First-principles data

tetragonal CoAg<sub>3</sub>Cu<sub>2</sub> in P4mm; DFT-PBE; atomic volume: 14.8 Å3/atom
monoclinic AlGa<sub>2</sub>N<sub>3</sub> in Cc, ε_[100] = -1%, uniaxial; PET-OMat-S (machine-learned potential); atomic volume: 11.3 Å3/atom
tetragonal TlS in I4/mcm, at 2 GPa; DFT (LDA); atomic volume: 23.2 Å3/atom; vs lab value: TlS (I4/mcm) at ambient pressure: volume 25.76 Å³/atom (diffraction)
orthorhombic TaW in Cmmm; MACE-MPA-0 (machine-learned potential); atomic volume: 17.0 Å3/atom
trigonal Ag<sub>2</sub>MnSiO<sub>4</sub> in P-3m1, biaxially strained by +1.5% in the (0001) plane; PBE+D3(BJ); atomic volume: 13.1 Å3/atom
Sc3InN4 in Pm-3m, at 10 GPa; MACE-MPA-0 (machine-learned potential); atomic volume: 11.3 Å3/atom
orthorhombic InB<sub>7</sub>N<sub>8</sub> in Amm2, at 4 GPa; rev-vdW-DF2; atomic volume: 9.0 Å3/atom
SiGe in R-3m, -0.5% biaxial strain in the (0001) plane; DFT-PBEsol; atomic volume: 21.3 Å3/atom